Benchmark for K7Ta(SO4)6 (R-3)

### Volume
| source | value | notes |
|---|---|---|
| experiment | 15.80 Å³/atom | diffraction |
| r²SCAN | 16.33 Å³/atom | calculated |